Calculated properties

## Mg2GeO4 (space group Pbam, No. 55), (010) surface plane, 9.0 Å thick
HISS results
remark: doubtful: it includes the strain energy of another functional's geometry
surface energy σ: 1.4 J/m²

## BaSrPtSi (space group R3m, No. 160), (11-20) surface plane, 6.4 Å thick
DFT-HSE06 results
calculated energy gap: 0.0 eV

## VReCoPt (space group P2/m, No. 10)
PBEsol+DMFT results
largest local d moment surviving at long times in the paramagnet: 0.222 Bohr magnetons
instantaneous d-shell moment (maximum over sites): 1.814 Bohr magnetons
effective mass enhancement: 1.234

## Bi3AsSe3 (space group P21/m, No. 11), (010) surface plane, 6.3 Å thick
DFT-PBEsol results
surface energy σ: 0.6 J/m²

## K2Na2HgAs2 (space group R-3m, No. 166), (11-20) surface plane, 13.3 Å thick
BLYP results
E_vac − E_CBM: 1.9 eV

## chalcopyrite AgGaTe2, Nb incorporated on the Ag sublattice, doped with 12.5% niobium
WC results
calculated largest eigenvalue gap in the neighborhood of the Fermi level: 0.354 eV
calculated E_LUMO − E_HOMO: 0.000 eV
measured: undoped AgGaTe2 (I-42d): band gap 1.15 eV

## MnSi2 (space group I4/mmm)
HISS results
magnetic moment: 0.3 Bohr magnetons per atom

## B2 PdAl (space group Pm-3m, No. 221), Bi incorporated on the Al sublattice, site fraction 1/16
DFT-r2SCAN results
substitution energy: 2.9 eV